DFT results

[r2SCAN+rVV10] Y2SnSe5 in C2/m: formation energy from the elements = -1.46 eV atom⁻¹
[r2SCAN meta-GGA] Ga5HfRh in P4/mmm: magnetization M = 0.00 μB per atom
[HSE06 hybrid DFT] F6FePdRb in F-43m: computed direct band gap = 4.15 eV, density ρ = 4.28 g/cm^3
[HSE06 hybrid DFT] AgF4Li in C2/c: computed energy band gap = 3.40 eV
[r2SCAN meta-GGA] Fe3Sn in Pm-3m: magnetization M = 1.98 μB per atom; vs expt.: Fe3Sn (P63/mmc): saturation moment per atom = 1.7 μB (single crystal, 2 K, SQUID magnetometry)
[r2SCAN meta-GGA] K17Pb2 in C2/m: atomic volume = 69.6 Å³ per atom
[r2SCAN+rVV10] AuO2Rb3 in P42/mnm: formation energy from the elements = -1.13 eV atom⁻¹
[r2SCAN+U] CuMnF4 in Pc: stabilisation energy of non-collinear magnetic order with respect to the lowest-energy collinear order = 0.0 meV per magnetic atom, energy gain of noncollinear order at fixed geometry = 0.0 meV per magnetic atom, energy lowering from the most stable planar or collinear to a non-coplanar spin structure = 0.0 meV per magnetic atom, E(trial's own order) − E(lowest order found, collinear or not) = 0.0 meV per magnetic atom, net moment per magnetic atom from an unconstrained noncollinear calculation = 2.00 Bohr magnetons, magnetization allowing for noncollinear spins = 0.64 T